{"formula": "palladosilicide (Pd2Si)", "expt.": "volume = 13.94 Å³/atom (diffraction)", "xc": "BEEF-vdW", "volume [Å³/atom]": 14.6}
{"formula": "orthorhombic ZnGeN2", "case": "(001)-plane biaxial strain: +1.5%", "expt.": "ZnGeN2 (Pna21): a = 5.467, b = 6.446, c = 5.191 Å (powder XRD, on the paper's own axes)", "xc": "r2SCAN", "lattice constant a [Å]": 5.528, "b lattice parameter [Å]": 6.521, "unit-cell parameter c [Å]": 5.150, "theoretical density [g cm⁻³]": 5.939, "mean nearest-neighbour (NN) spacing [Å]": 1.913, "minimum first-shell coordination distance d_min of Ge [Å]": 1.863}
{"formula": "MnCo2Pb3", "sg": "Cmmm", "xc": "HSEsol", "volume [Å³/atom]": 20.7}
{"formula": "NaKInGaF6", "sg": "F-43m", "case": "+3% shear deformation between [001] and [110]", "xc": "rev-vdW-DF2", "calculated minimum direct band gap [eV]": 4.075}